Q: What does PET-OMAD-S (machine-learned potential) give for ordered In0.8Al0.2As0.2Sb0.8 (R-3m)?
A: The volume is 25.5 Å³/atom.

Task: estimate the DFT-PBEsol result for NbBaS3 (P63/mmc).
Answer: volume 22.4 Å³/atom

Q: What does PET-OMAD-S+D3(BJ) (machine-learned potential) give for tetradymite-type Sb2SeTe2 (R-3m) (ε_biax = -0.8% in the (0001) plane)?
A: The volume is 27.9 Å³/atom.
Experiment gives unstrained Sb2SeTe2 (R-3m) a volume of 30.32 Å³/atom (302 K, diffraction).

Task: estimate the RPBE result for 3C-SiC.
Answer: volume 10.7 Å³/atom
Experimentally, it has a volume of 10.35 Å³/atom (diffraction).

Q: What does PBE+D3(BJ) give for Mg2AsI (R3m) (ε_biax = -3% in the (0001) plane)?
A: The volume is 29.5 Å³/atom.

Q: What does DFT-PBEsol give for SnGeSiN4 (Pm) (ε_biax = -2.4% in the (100) plane)?
A: The volume is 12.6 Å³/atom.

Task: estimate the DFT-PBE result for Ti3VSi2Ge2 (Pmmm) (-1.6% biaxial strain in the (001) plane).
Answer: volume 14.8 Å³/atom

Task: estimate the SevenNet-l3i5 (machine-learned potential) result for K2TaNbO6 (Pmm2).
Answer: volume 13.4 Å³/atom

Task: estimate the PET-MAD-S 1.6 (machine-learned potential) result for Mg2CdZnS4 (I-42m).
Answer: volume 22.4 Å³/atom

Task: estimate the DFT (r2SCAN) result for Mo2Ti2CN (I-4m2) (at 6 gigapascals).
Answer: volume 12.3 Å³/atom

Task: estimate the PET-MAD-S 1.6+D3(BJ) (machine-learned potential) result for WSSe (P3m1) (-1.5% uniaxial deformation along [11-20]).
Answer: volume 19.1 Å³/atom

Q: What does PET-MAD-S 1.6 (machine-learned potential) give for fcc In?
A: The volume is 26.0 Å³/atom.
Measurements on In (I4/mmm) find a volume of 26.02 Å³/atom (diffraction).

Task: estimate the DFT-PBEsol result for Hf4Zr3N7 (R-3m).
Answer: volume 11.5 Å³/atom

Task: estimate the rev-vdW-DF2 result for ordered MoSe0.5Te1.5 (P3m1) (+0.5% uniaxial deformation along [11-20]).
Answer: volume 24.1 Å³/atom

Q: What does EAM (force field) give for gamma-AlTi (P4/mmm) (-2% uniaxial deformation along [100])?
A: The volume is 16.6 Å³/atom.

Q: What does rev-vdW-DF2 give for ordered In0.5Ga0.5N (R-3m)?
A: The volume is 11.5 Å³/atom.

Q: What does PBE+D3(BJ) give for InSb3SeTe5 (Cm)?
A: The volume is 29.8 Å³/atom.

Task: estimate the DFT (r2SCAN) result for RuTiSr2O6 (P4/mmm) (ε_biax = -2.4% in the (100) plane).
Answer: volume 11.7 Å³/atom

Q: What does DFT-PBEsol give for SnPb2Se2Te (Imm2)?
A: The volume is 29.4 Å³/atom.

Task: estimate the PET-MAD-S 1.6 (machine-learned potential) result for Sc2BN3 (P4/mmm).
Answer: volume 10.4 Å³/atom

Task: estimate the rev-vdW-DF2 result for MnPTe3 (R-3).
Answer: volume 24.6 Å³/atom

Q: What does DFT-PBEsol give for Ga3Ti2Hf3 (P63/mcm) (ε_biax = +1.6% in the (0001) plane)?
A: The volume is 18.0 Å³/atom.

Task: estimate the DFT (r2SCAN) result for NiCo2Ir (P4/mmm) (remark: doubtful).
Answer: volume 12.0 Å³/atom

Task: estimate the rev-vdW-DF2 result for Se (R-3).
Answer: volume 26.4 Å³/atom
When Se (R-3) is measured, the volume is 27.51 Å³/atom (diffraction).